Calculated properties

At the r²SCAN level, ordered PbS0.5Se0.5 (space group R-3m, rhombohedral) shows a lattice constant a of 4.296 Å, a lattice constant c of 21.04 Å, a density of 7.783 g/cm³ and a mean distance to the nearest neighbour of 3.019 Å.

At the r²SCAN level, scheelite YNbO4 shows a lattice constant a of 5.199 Å, a lattice constant c of 10.98 Å, a density of 5.502 g/cm³, a mean distance to the nearest neighbour of 1.952 Å and a mean distance from Y to its 8 nearest neighbours of 2.357 Å. As measured, YNbO4 (I41/a) has a = 5.16, c = 10.89 Å (fergusonite-(Y), scheelite type) and a density of 5.7 g/cm³ (fergusonite, tetragonal, natural mineral).

According to GGA-PBEsol, phase III KNO3 has a lattice constant a of 5.429 Å, a lattice constant c of 9.017 Å, a density of 2.188 g/cm³ and a mean distance to the nearest neighbour of 1.567 Å. In experiments on it, a = 5.47, c = 8.992 Å (298 K, diffraction). In experiments on KNO3 (Pnma), the density is 2.1 g/cm³ (specific gravity).

At the r²SCAN level, BAl4SbAs4 (space group Imm2, orthorhombic) (external pressure of 6 GPa) shows a lattice constant a of 3.854 Å, a lattice constant b of 19.31 Å, a lattice constant c of 5.528 Å, a density of 4.362 g/cm³, a mean distance to the nearest neighbour of 2.288 Å and a mean distance from the B site to its 4 nearest neighbours of 2.186 Å.